r²SCAN predicts that Sc4ZnIn3 (P4/mmm) has an average volume per atom of 21.4 Å^3/atom.
r²SCAN predicts that SiP4O12 (Pbcn) has an average volume per atom of 12.9 Å^3/atom.
Boltzmann equation in r2SCAN gives Al<sub>2</sub>WO<sub>6</sub> (P4<sub>2</sub>/mnm) a coherence fraction κ<sub>C</sub>/(κ<sub>P</sub> + κ<sub>C</sub>) at room temperature from r2SCAN BTE calculations of 4.23 %, an anisotropy factor κ<sub>lat</sub>(max)/κ<sub>lat</sub>(min) at room temperature from the BTE with the r2SCAN meta-GGA of 1.18, a lowest directional κ<sub>L</sub> at room temperature (r2SCAN) of 12.3 W m-1 K-1, an average relative linewidth ⟨Γ/ω⟩ at room temperature from the r2SCAN phonon Boltzmann equation of 1.47 % and a Tr(κ<sub>L</sub>)/3 at room temperature from DFT (r2SCAN) and the Boltzmann transport equation of 13.80 W m-1 K-1.
r²SCAN predicts that a MgCdSn<sub>2</sub>P<sub>4</sub>(312) slab (I-4) (remark: may be polar) has a surface energy per unit area of 0.88 J/m².
the bands' velocities (r2SCAN, with PBEsol's spin-orbit correction) gives Sc<sub>3</sub>SbTe<sub>2</sub> (Immm) a r2SCAN plasma frequency of 4.11 eV.
HSE06, on the structure from r2SCAN predicts that Ti3GeO8 (C222) has an optical dielectric constant ε<sub>∞</sub> calculated with HSE06 of 4.85.
DD-r2SCANH with spin-orbit coupling gives KSbP<sub>2</sub>Se<sub>6</sub> (P2<sub>1</sub>) a calculated band gap of 2.75 eV.
r2SCANh gives π-ErBO<sub>3</sub> an average volume per atom of 10.5 Å^3/atom. Experimentally, it has a volume of 10.79 Å³/atom (293 K, diffraction).
r²SCAN predicts that Ba<sub>2</sub>LaAgF<sub>8</sub> (I4/mmm) has an average volume per atom of 17.9 Å^3/atom.
r²SCAN predicts that Mo<sub>2</sub>CrB<sub>2</sub> (P4/mbm) has a bulk elastic modulus of 282 GPa.
r²SCAN predicts that a Nb<sub>6</sub>AlSb(211) slab (Pm-3) has a workfunction of 3.84 eV.
HSE06 predicts that Ra<sub>2</sub>Sn (Pnma) has a magnetization M of 0.00 μB/atom.